Simulation summary

According to HSE06 hybrid DFT, Ga6AlAsSb6 (Imm2) (+0.5% uniaxial strain along [100]) has a calculated band gap of 0.90 eV. At the HSE06 hybrid DFT level, rhombohedral AuSnAs (R3m) shows a calculated smallest direct gap of 1.397 eV. According to DFT (PBEsol), orthorhombic MgHfAg4 (Cmmm) (under 3 GPa) has a density of states within about 0.2 eV of the Fermi level of 0.395 states/eV per atom. According to OFR2, trigonal KScS2 (P-3m1) has an energy of formation of -1.89 eV per atom. According to vdW-DF3-opt1, monoclinic ordered In0.5Ga0.5Te0.25Se0.5S0.25 (Cm) (remark: doubtful: it includes the strain energy of another functional's geometry) has an energy of formation of -0.47 eV per atom. At the HSE06 hybrid DFT level, tetragonal Ba5In (P4/mmm) shows a bulk modulus of 10 GPa. According to rVV10, rhombohedral YCoH6 (R-3m) has an energy of formation of -0.37 eV per atom. At the r2SCAN meta-GGA level, hexagonal LaScNi4In2 (P-6m2) (cell parameters taken from LaYNi4In2) shows a resistivity at 300 K of 30.6 μΩ cm. At the r2SCAN0 level, tetragonal zinc germanate (I-42m) shows a calculated band gap of 5.06 eV. In the lab, Zn2GeO4 (willemite, R-3) shows a band gap of 4.6 eV. At the MACE-MPA-0 (machine-learned potential) level, trigonal Sn4Ge7Si (P3m1) (biaxially strained by -2% in the (0001) plane) shows a lowest optical phonon at the zone centre (negative if imaginary) of 28.89 cm⁻¹. According to DFT (PBEsol), tetragonal Ti2Mo2N3 (I4/mmm) has a lowest optical phonon at the zone centre (negative if imaginary) of 133.0 cm⁻¹, a resistivity from phonons at 300 K (in the basal plane) of 21.17 μΩ cm, a resistivity from phonons at 300 K (along c) of 16.11 μΩ cm, an electron-phonon coupling constant λ of 0.554 and an electrons' mean free path at 300 K of 5.296 nm. According to DFT (PBEsol), tetragonal RbMg4P2As (P4/mmm) (under uniaxial strain of +3.6% in the [100] direction, other dimensions fixed) has a lowest optical phonon at the zone centre (negative if imaginary) of 17.76 cm⁻¹. According to r2SCAN meta-GGA, RbRaF6 (Pm-3) (remark: without LO-TO splitting) has a top optical phonon of 315 cm⁻¹. According to evGW@r2SCAN, monoclinic PbZn4Te2Se3 (Cm) (cell parameters taken from PbCd4Te2Se3) has a calculated smallest direct gap of 2.520 eV. According to HSE06 hybrid DFT, InGa3SbAs3 (Amm2) (at 2 GPa) has a calculated smallest direct gap of 0.851 eV. At the AK13 level, orthorhombic PbZnS2 (Pmn21) (under 1 GPa) shows a calculated smallest direct gap of 1.853 eV. At the LAK level, trigonal Pt2Fe7 (P-31m) shows a density of states within about 0.2 eV of the Fermi level of 0.446 states/eV per atom, a spin polarisation near the Fermi level of -45.04 % and a largest spin moment on one atom of 3.055 μB. According to DFT-LDA, orthorhombic ordered In0.4Ga0.2Al0.4Sb (Imm2) has an energy of formation of -0.10 eV per atom. According to LAK, tetragonal ordered K0.5Na0.5GaSi (P4mm) (remark: doubtful: it includes the strain energy of another functional's geometry) has an energy of formation of -0.03 eV per atom. At the PET-OMat-S (machine-learned potential) level, rhombohedral ordered In0.25Ga0.75As0.5Sb0.5 (R3m) (biaxially strained by +3% in the (11-20) plane) shows a lowest optical phonon at the zone centre (negative if imaginary) of 23.35 cm⁻¹. At the PET-OMat-S (machine-learned potential) level, CuZr2N (R-3m) shows a volume of 15.5 Å³ per atom. According to r2SCAN meta-GGA, orthorhombic Li2GeSe2Te (Imm2) (biaxially strained by -1.5% in the (001) plane) has a longest distance from Te to its first shell of neighbours of 2.864 Å and a strain normal to the (001) plane of 1.737 %. At the r2SCAN meta-GGA level, orthorhombic SrHN (Pnma) shows a volume of 13.9 Å³ per atom. According to vdW-DF3-opt2, Cd6SeTe5 (R3) has a volume of 33.8 Å³ per atom. At the HSE06+D3(BJ) level, monoclinic PtNbSe4 (P2/m) shows an energy of formation of -0.52 eV per atom. At the r2SCAN meta-GGA level, monoclinic La6SbAs3Se2 (C2) (cell parameters taken from Y6SbAs3Se2) shows a density of states within about 0.4 eV of the Fermi level of 0.292 states/eV per atom. According to DFT (PBEsol), Sr2CdPbTe4 (P2/m) has a volume of 33.3 Å³ per atom. According to PET-OMat-S (machine-learned potential), chalcopyrite cadmium tin arsenide (biaxially strained by -1% in the (100) plane) has an energy relative to the unstrained cell of 0.973 meV/atom and a mean in-plane stress, positive in tension of -0.560 GPa. According to vdW-DF3-opt2, Mg2STe (P3m1) (-2% uniaxial strain along [0001]) has a volume of 27.6 Å³ per atom. At the PET-OMat-S (machine-learned potential) level, zinc-blende gallium nitride (F-43m) (under 4 GPa) (remark: without LO-TO splitting) shows a top optical phonon of 531 cm⁻¹. Experiment gives GaN (F-43m) at ambient pressure a highest zone-centre phonon of 552 cm⁻¹. According to LAK, cubic BaCd4La (F-43m) (cell parameters taken from BaMg4La) has a density of states within about 0.2 eV of the Fermi level of 0.715 states/eV per atom. According to DFT (PBEsol), 4H-copper has a density of states within about 0.2 eV of the Fermi level of 0.309 states/eV per atom and a mean Fermi velocity of 10.31 10⁵ m/s.